Zn2CdTe3 [C2221, no. 20], B-on-Zn substitution (site 2 of 2), 1 out of 8
functional: hybrid DFT (HSE06)
computed widest DOS gap near the Fermi level EF: 0.892 eV
net magnetic moment of the simulation cell (spin only): 1 μ_B
max. atomic spin moment ms: 0.180 μ_B

InAlSe2 [Cc]
functional: hybrid DFT (HSE06)
computed widest DOS gap near the Fermi level EF: 1.146 eV
computed ε(lowest unoccupied) − ε(highest occupied): 1.146 eV

PtSn3S4Se4 [P1, no. 1]
functional: HSEsol
computed widest DOS gap near the Fermi level EF: 1.217 eV
computed ε(lowest unoccupied) − ε(highest occupied): 1.217 eV

alpha-GeTe, Zn-on-Ge substitution, 1 out of 16
functional: LDA+U
remark: doubtful: the k-points may have missed a band edge, or a crossing of bands
computed widest DOS gap near the Fermi level EF: 0.636 eV
computed ε(lowest unoccupied) − ε(highest occupied): 0.636 eV
experiment: undoped GeTe (R3m): optical gap 0.8 eV (crystalline, approximate absorption edge, probably Burstein-shifted above the true gap)

V2SrBa2O8 [R-3m, no. 166], neutral O interstitial, supercell of 26 atoms
functional: r²SCAN0
remark: doubtful
computed widest DOS gap near the Fermi level EF: 3.251 eV

rutile SnO2 [P42/mnm, no. 136]
functional: DD-r²SCANH
computed widest DOS gap near the Fermi level EF: 4.129 eV
computed ε(lowest unoccupied) − ε(highest occupied): 4.129 eV
experiment: band gap 3.8 eV (rutile, powder, UV-vis-NIR diffuse reflectance)

Zn4STe3 [P3m1, no. 156]
functional: DD-r²SCANH
computed widest DOS gap near the Fermi level EF: 1.512 eV
computed ε(lowest unoccupied) − ε(highest occupied): 1.512 eV

rutile MgF2 [P42/mnm, no. 136], O-on-F substitution, 1-in-16 doping, with -1% equibiaxial strain parallel to (001)
functional: HSE06@PBE
remark: doubtful
computed widest DOS gap near the Fermi level EF: 4.310 eV
experiment: undoped MgF2 (P42/mnm): band gap 12.4 eV (reflectance)

Sr2GeO4 [I4/mmm, no. 139], neutral Ge interstitial, supercell of 35 atoms
functional: r²SCAN0
computed widest DOS gap near the Fermi level EF: 3.462 eV
computed ε(lowest unoccupied) − ε(highest occupied): 3.462 eV

MoCaBa2O6 [C2/m, no. 12], S-on-O substitution (4-fold site), 1 out of 18
functional: B1WC
computed widest DOS gap near the Fermi level EF: 2.669 eV
computed ε(lowest unoccupied) − ε(highest occupied): 2.669 eV

Cs2MgCdBi2 [P-4m2]
functional: hybrid DFT (HSE06)
computed widest DOS gap near the Fermi level EF: 0.398 eV
computed ε(lowest unoccupied) − ε(highest occupied): 0.398 eV

Al3Ga5P8 [Pm, no. 6], Si-on-P substitution (site 1 of 8), 1 out of 16
functional: hybrid DFT (HSE06)
remark: doubtful: a missing or small moment may come from starting with too little spin, or none
computed widest DOS gap near the Fermi level EF: 1.622 eV
net magnetic moment of the simulation cell (spin only): 0.000 μ_B
max. atomic spin moment ms: 0.000 μ_B